compound  space group  method  theoretical band gap [eV]  measured
SrAl2P2 (strontium aluminum phosphide)  P6_3/mmc  r2SCAN  0.40  -
BaHAt  Pnma  G0W0 with spin-orbit coupling  4.37  -
SiAs2S5  C2  HSE06  3.23  -
YBiCl6 (yttrium bismuth chloride)  P-6  HSE06  4.29  -
BaPbI4 (barium lead iodide)  R-3m  HSE06  3.27  -
RhTeCl  Pmmn  HSE06  0.00  RhTeCl (Cm): band gap 0.7 eV (295 K, transmission EELS onset)
Ba2InI3F2  I4/mmm  HSE06  1.98  -
VMoC2  P63/mmc  r2SCAN  0.00  -
Sc7BCl12  R-3  PBE  0.00  -
TeI2  P21/c  r2SCAN+rVV10  0.84  -
TlLaS4 (thallium lanthanum sulfide)  P4/nbm  HSE06  2.10  -
Zr2N2Se  P6_3/mmc  DD-RSH-CAM with spin-orbit coupling  1.18  -
CsTlWO4 (cesium thallium tungsten oxide)  Cm  HSEsol  4.74  -
K2PdS2 (potassium palladium sulfide)  Immm  HSE06  2.25  -
RaAc2O4 (radium actinium oxide)  Fd-3m  HSE06  3.83  -
Cs2ThF6 (cesium thorium fluoride)  Fm-3m  DD-r2SCANH with spin-orbit coupling  11.46  -